formula	symmetry	system	functional	volume [Å³ per atom]	experiment
Sr2Sc2Si2O	I4/mmm	-	DFT-r2SCAN	22.5	-
Ti3TaIn2C2	No. 156	-	DFT-r2SCAN	15.1	-
LiCa2NSe	No. 123	-	DFT-PBEsol	18.0	-
Sb2O5	No. 43	-2% (001) biaxial strain	PET-OMAD-S (machine-learned potential)	14.3	unstrained Sb2O5 (C2/c): volume 11.37 Å³/atom (diffraction)
Zr2NiSi	P21/m	-	DFT-HSE06	17.3	-
MgZrPd2	I4/mmm	-	PET-MAD-S 1.6 (machine-learned potential)	17.3	-
V2MoCu	No. 225	-	DFT-HSE06	13.4	-
CsCu2BiCl6	No. 148	-	MACE-MPA-0+D3(BJ) (machine-learned potential)	32.6	-
MgTe	No. 166	+0.5% (0001) biaxial strain	DFT (LDA)	31.3	unstrained MgTe (P63mc): volume 32.42 Å³/atom (diffraction)
Nb3Se2Te4	No. 156	pressure: 1 GPa	r²SCAN+rVV10+SOC	25.5	-
α-CdSO4	Pmn21	at 8 GPa	SCAN+rVV10	11.1	CdSO4 (Pmn21) at ambient pressure: volume 12.12 Å³/atom (diffraction)
WSTe	R3m	at 0.5 GPa	DFT (LDA)	20.0	-
Sb3AlNAs3	No. 8	+3% (001) biaxial strain	DFT (LDA)	24.5	-
TbRu2B2	I4/mmm	-1.5% uniaxial strain along [110]	HSEsol	14.3	-
Ba3MgO	No. 221	-1% (001) biaxial strain	SevenNet-0 (machine-learned potential)	35.7	-
delafossite ScCuO2	No. 166	+1% (11-20) biaxial strain	optB88-vdW	13.1	unstrained ScCuO2 (R-3m): volume 12.75 Å³/atom (diffraction)